Simulation summary

We ran r2SCAN+SOC on Cu$_{3}$SbSe$_{4}$ (No. 121) and found that its volume is 22.6 Å³ per atom. In experiments on Cu3SbSe4 (I-42m), the volume is 22.59 Å³/atom (diffraction).

We ran DFT-PBEsol on Sc$_{2}$SSe$_{2}$ (No. 71) and found that its bulk modulus is 55 GPa.